DFT results

zinc-blende GaSb
functional: PET-OMat-S+D3(BJ) (machine-learned potential)
Vickers hardness predicted by an empirical model: 4.592 GPa
polycrystalline longitudinal sound velocity: 4.024 km/s
vt (polycrystal): 2.347 km/s
elastic Debye temperature θD: 252.8 K
experimental value: Knoop hardness 450 kgf/mm², or 4.41 GPa (25 g load, orientation-dependent), longitudinal speed of sound 4.26 km/s (298 K), transverse speed of sound 2.52 km/s, Debye temperature 266 K (referred to 0 K)

SC16 GaAs [Pa-3]
functional: DFT (LDA)
remark: doubtful: the k-mesh, or the interpolation on it, may be too coarse
Vickers hardness predicted by an empirical model: 4.366 GPa
polycrystalline longitudinal sound velocity: 4.372 km/s
vt (polycrystal): 2.219 km/s
elastic Debye temperature θD: 270.7 K
experimental value: GaAs (F-43m): longitudinal speed of sound 5.24 km/s, transverse speed of sound 3.35 km/s (single crystal, 300 K, piezoelectrically active shear mode), Debye temperature 360 K (effective value at 300 K); GaAs (sphalerite, F-43m): Vickers hardness 7.5 GPa (50 g load)

α-Sn [Fd-3m]
functional: DFT-PBE
Vickers hardness predicted by an empirical model: 3.095 GPa
polycrystalline longitudinal sound velocity: 3.433 km/s
vt (polycrystal): 1.956 km/s
elastic Debye temperature θD: 194.6 K
experimental value: Debye temperature 210 K (gray); Sn (I41/amd): longitudinal speed of sound 3380 m/s (293 K), transverse speed of sound 1.67 km/s (298 K); Sn (body-centred tetragonal, I41/amd): Knoop hardness 7 kgf/mm², or 0.069 GPa

zinc-blende InSb [F-43m]
functional: optB88-vdW
Vickers hardness predicted by an empirical model: 2.785 GPa
polycrystalline longitudinal sound velocity: 3.389 km/s
vt (polycrystal): 1.844 km/s
elastic Debye temperature θD: 185.1 K
experimental value: Knoop hardness 2.2 GPa, longitudinal speed of sound 3.4 km/s, transverse speed of sound 1.91 km/s (293 K), Debye temperature 202 K